Computed values

PbMgSe$_2$ (R$\bar{3}$m) / r²SCAN / theoretical largest eigenvalue gap in the neighborhood of the Fermi level 1.071 eV / theoretical energy separation between the highest filled and lowest empty states 1.071 eV
Sb$_6$SSe$_4$Te$_4$, Si on the Sb site ($\mathrm{Si_{Sb}}$) (site 3 of 4) in a sheet, doped with 16.7% silicon / r2SCAN+D3(BJ)-ATM / theoretical largest eigenvalue gap in the neighborhood of the Fermi level 0.266 eV / theoretical energy separation between the highest filled and lowest empty states 0.096 eV
ordered Hf$_{0.25}$Zr$_{0.75}$O$_2$ (I$\bar{4}$2m), neutral missing O atom ($\mathrm{v_{O}}$) (next to 1 Hf and 1 Zr), supercell of 24 atoms / PBE / theoretical largest eigenvalue gap in the neighborhood of the Fermi level 2.602 eV / theoretical energy separation between the highest filled and lowest empty states 1.072 eV
SnGeSiN$_4$ (Pm), Sb on the Ge site ($\mathrm{Sb_{Ge}}$) (site 1 of 2), 1 out of 4 / PW91 / theoretical largest eigenvalue gap in the neighborhood of the Fermi level 1.119 eV / theoretical energy separation between the highest filled and lowest empty states 0.000 eV
Pb$_2$HfTiO$_6$ (I4mm), Cu on the Pb site ($\mathrm{Cu_{Pb}}$), 1 out of 8 / r²SCAN / theoretical largest eigenvalue gap in the neighborhood of the Fermi level 1.497 eV / theoretical energy separation between the highest filled and lowest empty states 1.497 eV
hexagonal La2O3 (P-3m1), neutral O vacancy (6-fold site), 30-atom cell / PBEsol / theoretical largest eigenvalue gap in the neighborhood of the Fermi level 3.046 eV / theoretical energy separation between the highest filled and lowest empty states 0.378 eV [measured: undoped La2O3 (P-3m1): band gap 5.4 eV]
BN (P-6m2), C substituting for N (site 1 of 2), 12.5% C / HSE06 / theoretical largest eigenvalue gap in the neighborhood of the Fermi level 2.745 eV / theoretical energy separation between the highest filled and lowest empty states 1.491 eV / net spin magnetisation per cell 1 μ_B / maximum spin magnetic moment on a single atom 0.309 μ_B [measured: undoped BN (P-6m2): optical gap 6.04 eV (deep-UV cryogenic micro-photoluminescence of the exciton)]
ilmenite-type lithium tantalate / r²SCAN / theoretical largest eigenvalue gap in the neighborhood of the Fermi level 5.005 eV / theoretical energy separation between the highest filled and lowest empty states 5.005 eV [measured: LiTaO3 (R3c): band gap 4.64 eV (optical absorption edge)]
ordered CuI$_{0.25}$Cl$_{0.75}$ (R3m), Te on the I site ($\mathrm{Te_{I}}$), at a (111) biaxial strain of -1% (ordered structure's axes), site fraction 1/4 / GFN1-xTB (tight binding) / theoretical largest eigenvalue gap in the neighborhood of the Fermi level 1.608 eV / theoretical energy separation between the highest filled and lowest empty states 0.000 eV
indium monotelluride, Br on the Te site ($\mathrm{Br_{Te}}$) in a sheet, 1 out of 18 / PBEsol / theoretical largest eigenvalue gap in the neighborhood of the Fermi level 1.247 eV / theoretical energy separation between the highest filled and lowest empty states 0.000 eV
cubic diamond (carbon), N on a lattice site ($\mathrm{N_{C}}$), 1 out of 32 / PBE / theoretical largest eigenvalue gap in the neighborhood of the Fermi level 3.482 eV / theoretical energy separation between the highest filled and lowest empty states 0.000 eV [measured: undoped C (diamond, Fd-3m): band gap 5.48 eV (298 K)]
LaYAl$_2$O$_6$ (R32), Cd on the Al site ($\mathrm{Cd_{Al}}$), 1 out of 8 / PBE / theoretical largest eigenvalue gap in the neighborhood of the Fermi level 4.453 eV / theoretical energy separation between the highest filled and lowest empty states 0.000 eV
HfZrO4 (Pc) / PBE0@PBE / theoretical largest eigenvalue gap in the neighborhood of the Fermi level 6.742 eV / theoretical energy separation between the highest filled and lowest empty states 6.742 eV
K$_2$Sb$_4$S$_7$ (C2/c), neutral missing S atom ($\mathrm{v_{S}}$) (site 1 of 4), supercell of 26 atoms / HSE06@PBE / theoretical largest eigenvalue gap in the neighborhood of the Fermi level 1.534 eV / theoretical energy separation between the highest filled and lowest empty states 1.534 eV
ZnV2O6 (C2), neutral H interstitial, 36-atom cell / PBE / theoretical largest eigenvalue gap in the neighborhood of the Fermi level 2.224 eV / theoretical energy separation between the highest filled and lowest empty states 0.212 eV [measured: undoped ZnV2O6 (C2/m): band gap 2.09 eV (powder, diffuse reflectance)]
Ba$_2$ZrSnO$_6$ (P4/mmm) / PBE / theoretical largest eigenvalue gap in the neighborhood of the Fermi level 2.364 eV / theoretical energy separation between the highest filled and lowest empty states 2.364 eV [measured: BaZr0.5Sn0.5O3 (alloy, Pm-3m): band gap 4.2 eV (UV-vis diffuse reflectance at room temperature)]
sodium germanate (Cmc2$_1$), Sb on the Ge site ($\mathrm{Sb_{Ge}}$), 1 out of 6 / HSE06@PBE / theoretical largest eigenvalue gap in the neighborhood of the Fermi level 2.583 eV / theoretical energy separation between the highest filled and lowest empty states 1.186 eV / net spin magnetisation per cell 1 μ_B / maximum spin magnetic moment on a single atom 0.152 μ_B
Na$_3$SbO$_3$ (I$\bar{4}$3m) / PBE0@PBE / theoretical largest eigenvalue gap in the neighborhood of the Fermi level 4.803 eV / theoretical energy separation between the highest filled and lowest empty states 4.803 eV
rocksalt sodium bromide, neutral Cu at an interstitial site ($\mathrm{Cu_{i}}$), supercell of 32 atoms / PBEsol / theoretical largest eigenvalue gap in the neighborhood of the Fermi level 2.670 eV / theoretical energy separation between the highest filled and lowest empty states 0.000 eV [measured: undoped NaBr (rock-salt, Fm-3m): band gap 7.5 eV (approximate)]
TiSnS3Se (P3m1), neutral S vacancy (site 2 of 3), 24-atom cell / PBE0 (remark: doubtful: the moment doesn't fit the electron count, so bands are partly filled on this k-mesh) / theoretical largest eigenvalue gap in the neighborhood of the Fermi level 0.518 eV / theoretical energy separation between the highest filled and lowest empty states 0.000 eV / net spin magnetisation per cell 1.5 μ_B / maximum spin magnetic moment on a single atom 0.507 μ_B
In$_2$GaAs$_3$ (Imm2), Ge on the As site ($\mathrm{Ge_{As}}$) (next to 2 Ga and 2 In), 1 out of 15 / r²SCAN / theoretical largest eigenvalue gap in the neighborhood of the Fermi level 0.249 eV / theoretical energy separation between the highest filled and lowest empty states 0.000 eV
In$_2$GaAlO$_6$ (P$\bar{6}$m2), Cd on the Ga site ($\mathrm{Cd_{Ga}}$), 1 out of 4 / PBEsol / theoretical largest eigenvalue gap in the neighborhood of the Fermi level 1.516 eV / theoretical energy separation between the highest filled and lowest empty states 0.000 eV
Rb2SnF6 (P-3m1) / PBE / theoretical largest eigenvalue gap in the neighborhood of the Fermi level 5.188 eV / theoretical energy separation between the highest filled and lowest empty states 5.188 eV
GeSi5 (Imm2), Mg substituting for Si (next to 2 Ge and 2 Si), 1 in 25 / PBE (remark: doubtful: the moment doesn't fit the electron count, so bands are partly filled on this k-mesh) / theoretical largest eigenvalue gap in the neighborhood of the Fermi level 0.267 eV / theoretical energy separation between the highest filled and lowest empty states 0.000 eV